Calculated properties

Crystal, Symmetry, Case, Theory, Remark, Result, expt.
Fe₃Ni₃Pt₂, Pmmm, -, r2SCAN, -, net moment 1.6 μB/atom, -
NaInTe₂, Ibam, -, HSE06, -, net moment 0.0 μB/atom, -
TiVSe₄, P2/m, -, r2SCAN+rVV10, -, density 5.42 g/cm³; energy above competing phases 11 meV/atom; cohesive energy 4.51 eV/atom; states at Fermi level 0.29 per eV per atom, -
Li₈TaNb₇O₂₄, R3, Rh(Ta) center, "the study of a defect (r2SCAN, against HSE06's band edges)", -, "defect's formation energy in mid-gap, under the growth that favours it 1.45 eV", -
ZnWO₄, P2/c, -, HSEsol, -, energy of formation -2.0 eV/atom, formation enthalpy = -293 kcal/mol (298 K)
CuHg₂InSe₄, I-42m, -, HSE06, -, calculated band gap 0.3 eV, -
CdAlSbTe, Pmm2, no spin, r2SCAN+rVV10, -, density 5.09 g/cm³; cohesive energy 2.96 eV/atom, -
phenacite-type Ge₃N₄, -, (10-10) slab, r2SCAN, may be polar, surface energy 1.8 J/m2, -
HfSiSe, P4/nmm, (001) slab, r2SCAN, -, work function 4.8 eV, -
cubic BaFeO₃, -, -, "r2SCAN, with faces that a learned potential relaxed and DFT didn't", -, "formation energy of a 5 nm particle, from slabs that a learned potential relaxed and DFT didn't -2.121 eV per atom", -
Sc₂CH₂, P-3m1, -, r2SCAN, -, density 3.20 g/cm³; energy above competing phases -36 meV/atom; cohesive energy 4.81 eV/atom; states at Fermi level 0.10 per eV per atom, -
Hf₃TaGa₂, Fmm2, "(131) slab, slab: large", r2SCAN, -, adsorption energy of N by r2SCAN -3.22 eV, -
Zr₃SiO₈, I-42m, (001) slab, "band alignment (HSE06, as a correction to r2SCAN)", about 0.4 eV more on a face of like energy, barrier for electrons from InP by HSE06 1.18 eV; limiting barrier from InP by HSE06 at the most stable face 1.18 eV, -
cubic perovskite SrFeO₃, -, -, BEEF-vdW, -, net moment 0.7 μB/atom, "saturation moment per atom = 0.7 μB (in a saturating field, 4 K, pulsed-field magnetization along [111])"
hexagonal CdTe, -, -, r2SCAN+rVV10, -, binding energy of a hydrogen-like donor 13.1 meV; orbital radius of a hydrogen-like donor 54.3 Å; static permittivity that screens a point charge 10.1, -
ErFeIr, Imma, (211) slab, r2SCAN, -, surface energy 2.0 J/m2, -
MgHgZn₂Se₄, I-42m, -, r2SCAN+rVV10, -, "lowest optical vibration at Γ 41 cm⁻¹; highest vibration at Γ, with the longitudinal shift 329 cm⁻¹", -
Mo₂TeSe₃, P3m1, -, r2SCAN+rVV10, -, net moment 0.0 μB/atom, -
Y₂GaGe₂, Immm, (031) slab, r2SCAN, -, surface energy 1.0 J/m2, -
Dy₃BiO₃, C2/m, -, r2SCAN+rVV10, 4f moments left out, net moment 0.0 μB/atom, -
C14 Laves phase ZrTc₂, -, -, r2SCAN, -, calculated band gap 0.0 eV, "band gap = 0 eV (C14, a metal, no gap)"
Zn₃InGaO₆, R3m, -, DD-r2SCANH with spin-orbit coupling, -, excess of the least direct gap over the band gap by DD-r2SCANH 0.00 eV, -
Mg₃VIn₈Sn₄As₁₆, Cm, -, r2SCAN+rVV10, -, largest atomic moment 2.21 μB; magnetisation 0.00 T; size of the spin polarisation at Fermi level 0.00 %; lead of parallel spins over the best other order -6 meV per magnetic atom, -
Ga₂SnTe, I-42d, -, HSE06, -, calculated least direct gap 0.60 eV; calculated band gap with spin-orbit coupling 0.40 eV, -
MgZn2Te3, Imm2, -, r2SCAN+rVV10, -, calculated band gap 2.1 eV, -
Ni2TiO4, Fd-3m, (100) surface, RPBE, -, adsorption energy of H by RPBE -0.50 eV; adsorption energy of O by RPBE 2.06 eV; adsorption energy of H less that of O by RPBE -2.56 eV, -
In16SbAs15, I-43m, -, r2SCAN+rVV10, -, bulk modulus 59 GPa, -
KSn3As3, Pnma, -, HSE06, -, net moment 0.0 μB/atom, -
Ca3Ni4Ge4, Immm, "(100) surface, no spin", r2SCAN, -, surface energy 1.2 J/m2, -
CaTe₂O₅, P2₁/c, -, r2SCAN, -, depth of the self-trapped hole's level 1.91 eV; hole self-trapping energy 0.779 eV, -
CaLaGe2, Amm2, (001) surface, r2SCAN, "on the La side of (001), next to Ca, Ge and La", energy of N2's fragments side by side in r2SCAN -1.29 eV, -
Heusler Fe₂TiAl, -, (331) slab, r2SCAN, -, work function 4.1 eV, -